Simulation summary

rev-vdW-DF2 gives matlockite-type PbBrF a unit-cell edge length a of 4.194 Å and a c lattice constant of 7.614 Å. As measured, it has a = 4.18, c = 7.59 Å (PbFCl type).

vdW-DF-cx predicts that Ca$_{3}$Al$_{2}$Si$_{3}$O$_{12}$ garnet has a bulk elastic modulus of 163 GPa. As measured, Ca3Al2Si3O12 (Ia-3d) has a bulk modulus of 167.8 GPa (grossular garnet, 300 K, adiabatic, isotropic average).

an optimally tuned hybrid with spin-orbit coupling predicts that zircon-type YPO$_{4}$ (on the r2SCAN structure) has a computed direct gap E$_{g}$^dir of 9.64 eV. In experiments on it, the optical gap is 8.55 eV (powder, 7 K, exciton peak in VUV luminescence excitation spectrum).

HSE06 gives Ba2GdNbO6 (I4/m) (on the r2SCAN+D4 structure) (remark: on the structure from r²SCAN+D4) an optical dielectric constant of 4.27.

PBEsol+U, on the crystal relaxed again in that, with a U of 7 eV on Cu predicts that T′-phase Nd$_{2}$CuO$_{4}$ (remark: the highest polar mode's) has a zone-center TO phonon frequency of 503 cm-1.

PBE+D3 gives cubic V$_{3}$Si a modulus of elasticity in shear (isotropic) of 58.8 GPa, an orientation-averaged Young's modulus of 161 GPa, a Poisson coefficient ν in the isotropic approximation of 0.374, a stiffness matrix element C11 of 266 GPa, a stiffness matrix element C12 of 188 GPa and a stiffness matrix element C13 of 188 GPa. When it is measured, the Young's modulus is 213 GPa (ultrasonic), the Poisson's ratio is 0.298, the C11 is 233.6 GPa (A15, single crystal, 77 K) and the C12 is 120.9 GPa (A15, single crystal, 298 K).

optB86b-vdW gives Cs1 Er1 Se3 Zn1 (Cmcm) a formation enthalpy of -1.46 eV/atom.

MS2 predicts that Cr1 F2 (P2$_{1}$/c) has a local spin moment on Cr of 3.02 Bohr magnetons. As measured, Cr1 F2 (P21/c) has an ordered moment of 3.6 μB (monoclinic distorted rutile, for Cr, neutron powder diffraction).

r2SCAN gives Eu1 Ga2 Se4 (Fddd) an E$_{coh}$ of 3.78 eV/atom.

LAK predicts that Al1 O3 Sm1 (Pnma) has a modulus of elasticity in shear (isotropic) of 124 GPa, an orientation-averaged Young's modulus of 308 GPa, a Poisson coefficient ν in the isotropic approximation of 0.239, a stiffness matrix element C11 of 321 GPa, a stiffness matrix element C12 of 106 GPa and a stiffness matrix element C13 of 107 GPa. Measurements on it find a shear modulus of 123 GPa (perovskite, isotropic aggregate value).

PBE0 predicts that ZB InP (on the r2SCAN+rVV10 structure) has a computed E$_{g}$ of 2.01 eV. When it is measured, the band gap is 1.35 eV (cubic (-43m)).

SCAN gives Ba1 F4 Mn1 (Cmc2$_{1}$) a volume of 15.7 A^3/atom. Experiment gives it a volume of 15.93 Å³/atom (245 K, diffraction).

r2SCAN+D4 predicts that Mo2N (I41/amd) has a bulk elastic modulus of 325 GPa. In the lab, Mo2N (phase not stated) shows a bulk modulus of 301 GPa.

r2SCAN+D3 gives Au1 La1 (Pnma) a volume of 27.1 A^3/atom.

B3LYP predicts that double perovskite Ba2CoWO6 has a volume of 13.8 A^3/atom. In the lab, it shows a volume of 13.33 Å³/atom (diffraction).

HSEsol gives perovskite KMgF3 (Pm-3m) (remark: the highest of several) a LO(Γ) frequency of 572 cm-1.

rev-vdW-DF2 predicts that A15 Nb$_{3}$Pb has a volume of 19.0 A^3/atom. Experiment gives it a volume of 18.30 Å³/atom (diffraction).

G0W0 from r2SCAN, plus r2SCAN's shift by spin-orbit coupling gives β-NaFeO2-type ZnGeN$_{2}$ (on the r2SCAN structure) a computed direct gap E$_{g}$^dir of 3.45 eV. Experimentally, ZnGeN2 (Pna21) has a band gap of 3.2 eV.

r2SCAN+D4 predicts that Ba2YbTaO6 (Fm-3m) has a magnetic moment per atom of 0.10 Bohr magnetons per atom.

HSE06 predicts that cubic perovskite TlMnCl3 (Pm-3m) has a stiffness matrix element C33 of 60.6 GPa, a stiffness matrix element C44 of 16.2 GPa and a stiffness matrix element C66 of 16.2 GPa.

r2SCAN+rVV10 gives chalcopyrite CuGaSe$_{2}$ a volume of 21.5 A^3/atom. When it is measured, the volume is 21.76 Å³/atom (293 K, diffraction).

vdW-DF2 gives Nb1 Se3 (P2$_{1}$/m) a stiffness matrix element C33 of 52.2 GPa, a stiffness matrix element C44 of 21.4 GPa and a stiffness matrix element C66 of 11.1 GPa.

CAM-B3LYP gives α-MgH$_{2}$ (P4$_{2}$/mnm) (on the r2SCAN structure) a computed direct gap E$_{g}$^dir of 9.07 eV.

HSE06 gives kotoite-type Ni$_{3}$(BO$_{3}$)$_{2}$ (on the r2SCAN structure) (remark: on the structure from r²SCAN) an optical dielectric constant of 3.62.